Calculated properties

We ran Boltzmann equation in the hybrid HSE06 on O6 Rh2 W1 (space group P4₂/mnm) (temperature: 300) and found that its HSE06-BTE ⟨κl⟩ at 300 K is 20.70 W/(m·K), its lowest principal lattice thermal conductivity (LTC) at 300 K from an HSE06 phonon BTE calculation is 16.48 W/(m·K), its ratio of largest to smallest principal lattice thermal conductivity at 300 K from the phonon Boltzmann equation at the HSE06 level is 1.38, its mean ratio of phonon linewidth to phonon frequency at 300 K from the Boltzmann equation with HSE06 force constants is 1.00 % and its HSE06 BTE fraction of phonon thermal conductivity arising from intermode tunneling at 300 K is 2.00 %. We ran Boltzmann equation in the hybrid HSE06 on Cu5 O8 Pt2 Zn1 (space group Immm) (temperature: 300) (remark: without scattering by spins) and found that its HSE06-BTE ⟨κl⟩ at 300 K is 23.10 W/(m·K), its lowest principal lattice thermal conductivity (LTC) at 300 K from an HSE06 phonon BTE calculation is 16.29 W/(m·K) and its ratio of largest to smallest principal lattice thermal conductivity at 300 K from the phonon Boltzmann equation at the HSE06 level is 1.69. We ran Boltzmann equation in the hybrid HSE06 on Mg1 Te1 (space group F-43m) (temperature: 300) and found that its HSE06-BTE ⟨κl⟩ at 300 K is 17.78 W/(m·K), its lowest principal lattice thermal conductivity (LTC) at 300 K from an HSE06 phonon BTE calculation is 17.78 W/(m·K), its ratio of largest to smallest principal lattice thermal conductivity at 300 K from the phonon Boltzmann equation at the HSE06 level is 1.00, its mean ratio of phonon linewidth to phonon frequency at 300 K from the Boltzmann equation with HSE06 force constants is 0.84 % and its HSE06 BTE fraction of phonon thermal conductivity arising from intermode tunneling at 300 K is 0.66 %. When Ge1 N2 Zn1 (space group Pmc2₁) (temperature: 300) is calculated with Boltzmann equation in the hybrid HSE06, the HSE06-BTE ⟨κl⟩ at 300 K is 75.36 W/(m·K), the lowest principal lattice thermal conductivity (LTC) at 300 K from an HSE06 phonon BTE calculation is 62.08 W/(m·K), the ratio of largest to smallest principal lattice thermal conductivity at 300 K from the phonon Boltzmann equation at the HSE06 level is 1.42, the mean ratio of phonon linewidth to phonon frequency at 300 K from the Boltzmann equation with HSE06 force constants is 0.59 % and the HSE06 BTE fraction of phonon thermal conductivity arising from intermode tunneling at 300 K is 0.18 %. When Cd1 Cu1 O6 Pt2 (space group Cmmm) (temperature: 300) is calculated with Boltzmann equation in the hybrid HSE06 (remark: without scattering by spins, k-mesh untested), the HSE06-BTE ⟨κl⟩ at 300 K is 34.32 W/(m·K), the lowest principal lattice thermal conductivity (LTC) at 300 K from an HSE06 phonon BTE calculation is 21.12 W/(m·K) and the ratio of largest to smallest principal lattice thermal conductivity at 300 K from the phonon Boltzmann equation at the HSE06 level is 2.51. When GeO2 (space group P2/m) (temperature: 300) is calculated with Boltzmann equation in the hybrid HSE06, the HSE06-BTE ⟨κl⟩ at 300 K is 26.18 W/(m·K), the smallest principal value of the lattice thermal conductivity tensor at 300 K (HSE06) is 15.93 W/(m·K), the κ_lat anisotropy (most conductive over least conductive direction) at T = 300 K in HSE06 is 2.7, the mean relative phonon linewidth at 300 K (HSE06) is 1.0 % and the HSE06 BTE fraction of phonon thermal conductivity arising from intermode tunneling at 300 K is 2.90 %. Experimentally, GeO2 (P42/mnm) has a thermal conductivity of 52.9 W/(m K) (film, 1100 nm, along c, 300 K, time-domain thermoreflectance). We ran Boltzmann equation in the hybrid HSE06 on Gd2 O7 Si2 (space group C2/m) (temperature: 300) (remark: without scattering by spins) and found that its HSE06-BTE ⟨κl⟩ at 300 K is 7.16 W/(m·K), its lowest principal lattice thermal conductivity (LTC) at 300 K from an HSE06 phonon BTE calculation is 5.01 W/(m·K) and its ratio of largest to smallest principal lattice thermal conductivity at 300 K from the phonon Boltzmann equation at the HSE06 level is 1.84. We ran Boltzmann equation in the hybrid HSE06 on Au1 K1 S1 (space group Ccc2) (temperature: 300) and found that its HSE06-BTE ⟨κl⟩ at 300 K is 0.81 W/(m·K), its lowest principal lattice thermal conductivity (LTC) at 300 K from an HSE06 phonon BTE calculation is 0.72 W/(m·K), its ratio of largest to smallest principal lattice thermal conductivity at 300 K from the phonon Boltzmann equation at the HSE06 level is 1.36, its mean ratio of phonon linewidth to phonon frequency at 300 K from the Boltzmann equation with HSE06 force constants is 3.80 % and its HSE06 BTE fraction of phonon thermal conductivity arising from intermode tunneling at 300 K is 21.00 %. We ran Boltzmann equation in the hybrid HSE06 on Be3TeSe2 (space group Cc) (temperature: 300) and found that its HSE06-BTE ⟨κl⟩ at 300 K is 42.71 W/(m·K), its lowest principal lattice thermal conductivity (LTC) at 300 K from an HSE06 phonon BTE calculation is 39.10 W/(m·K), its ratio of largest to smallest principal lattice thermal conductivity at 300 K from the phonon Boltzmann equation at the HSE06 level is 1.16, its mean ratio of phonon linewidth to phonon frequency at 300 K from the Boltzmann equation with HSE06 force constants is 0.21 % and its HSE06 BTE fraction of phonon thermal conductivity arising from intermode tunneling at 300 K is 0.30 %. We ran Boltzmann equation in the hybrid HSE06 on Be2ZnAs2 (space group P-421m) (temperature: 300) and found that its HSE06-BTE ⟨κl⟩ at 300 K is 8.00 W/(m·K), its lowest principal lattice thermal conductivity (LTC) at 300 K from an HSE06 phonon BTE calculation is 7.84 W/(m·K), its ratio of largest to smallest principal lattice thermal conductivity at 300 K from the phonon Boltzmann equation at the HSE06 level is 1.06 and its mean ratio of phonon linewidth to phonon frequency at 300 K from the Boltzmann equation with HSE06 force constants is 1.45 %. When Al2 O5 Si1 (space group Imm2) (temperature: 300) is calculated with Boltzmann equation in the hybrid HSE06, the HSE06-BTE ⟨κl⟩ at 300 K is 45.99 W/(m·K), the smallest principal value of the lattice thermal conductivity tensor at 300 K (HSE06) is 26.6 W/(m·K), the ratio of largest to smallest principal lattice thermal conductivity at 300 K from the phonon Boltzmann equation at the HSE06 level is 3.02, the mean ratio of phonon linewidth to phonon frequency at 300 K from the Boltzmann equation with HSE06 force constants is 0.66 % and the HSE06 BTE fraction of phonon thermal conductivity arising from intermode tunneling at 300 K is 0.95 %. Experiment gives Al2 O5 Si1 (sillimanite, Pnma) a thermal conductivity of 9.1 W/(m K) (dense, approximate). We ran Boltzmann equation in the hybrid HSE06 on zircon-type NbBO₄ (temperature: 300) and found that its HSE06-BTE ⟨κl⟩ at 300 K is 40.51 W/(m·K), its smallest principal value of the lattice thermal conductivity tensor at 300 K (HSE06) is 36.1 W/(m·K), its ratio of largest to smallest principal lattice thermal conductivity at 300 K from the phonon Boltzmann equation at the HSE06 level is 1.37, its mean ratio of phonon linewidth to phonon frequency at 300 K from the Boltzmann equation with HSE06 force constants is 0.62 % and its HSE06 BTE fraction of phonon thermal conductivity arising from intermode tunneling at 300 K is 1.27 %.